Calculated properties

Task: estimate the r2SCAN+D3(BJ) result for InGeS₃ (C2/m).
Answer: formation energy per atom -0.55 eV atom⁻¹

Task: estimate the MACE-MPA-0 (machine-learned potential) result for ZrAu₂Al (P6₃/mmc) (-0.8% biaxial strain in the (0001) plane).
Answer: E(ε) − E(0) 2.051 meV/atom and mean in-plane stress σ∥ (positive = tensile) -2.216 GPa

Q: What does GGA-PBEsol give for Ni5PbAs (P4/mmm) (on the lattice of Ni5GeAs)?
A: The theoretical bandgap is 0.00 eV.

Task: estimate the r²SCAN result for Ti₃VCrN₅ (R3m) (remark: doubtful).
Answer: formation energy per atom -1.57 eV atom⁻¹

Q: What does GGA-PBEsol give for Nb₃Co (P4/mmm) (on the lattice of Nb3Ru)?
A: The electronic DOS in a window of about ±0.2 eV centered on the Fermi energy is 0.846 states/eV per atom, the average band velocity magnitude at EF is 4.003 10⁵ m/s, the spin polarization near the Fermi level is 16.96 % and the largest on-site spin moment is 1.042 μ_B.

Task: estimate the LDA result for BaIrGa₂ (P6₃/mmc) (remark: doubtful: it includes the strain energy of another functional's geometry).
Answer: formation energy per atom -0.49 eV atom⁻¹

Task: estimate the r²SCAN result for a 2D form of BiOI.
Answer: ionization potential (IP) 6.60 eV

Task: estimate the PET-OMat-S (machine-learned potential) result for CrAg₃Te₄ (Imm2).
Answer: transverse elastic wave velocity in the polycrystal 0.848 km s⁻¹ and Debye characteristic temperature from elastic data 90.76 K

Task: estimate the HISS result for AgAuIn₄ (Amm2).
Answer: theoretical bandgap 0.00 eV

Task: estimate the GFN1-xTB (tight binding) result for ZrSi₅N₈ (I-4).
Answer: wavenumber of the lowest-lying optical phonon at the Brillouin zone centre (negative if imaginary) 108.7 cm^-1

Task: estimate the DD-RSH-CAM result for wolframite-type GaTaO₄ (+1% biaxial strain in the (010) plane).
Answer: theoretical bandgap 6.36 eV
Experiment gives unstrained GaTaO4 (P2/c) a band gap of 4.61 eV (powder, diffuse reflectance).

Task: estimate the DD-r2SCANH result for Ge₂H₆O₂S (Cmcm) (-2.25% uniaxial strain along [010]).
Answer: theoretical minimum direct band gap 5.953 eV

Task: estimate the r²SCAN result for Ru₅Co₃ (Im-3m).
Answer: volume 13.5 A^3/atom

Task: estimate the rVV10 result for C₈H₅ClN₄ (P-1) (at 3 GPa).
Answer: volume 9.4 A^3/atom
Experiment gives C8H5ClN4 (P-1) at ambient pressure a volume of 11.48 Å³/atom (187 K, diffraction).

Task: estimate the HSE result for Hf₂MoSe₄Te₂ (P-6m2) (on the lattice of W2MoSe4Te2).
Answer: electronic DOS in a window of about ±0.2 eV centered on the Fermi energy 0.154 states/eV per atom

Q: What does r²SCAN give for Mn₅Fe (Cm) (+1.6% biaxial strain in the (100) plane)?
A: The theoretical bandgap is 0.00 eV.